{"formula": "NiSi2", "sg": "Fm-3m", "case": "+2.4% uniaxial strain along [001]", "xc": "PBEsol", "average volume per atom [Å³/atom]": 13.1, "experimental value": "unstrained NiSi2 (Fm-3m): volume 13.17 Å³/atom (diffraction)"}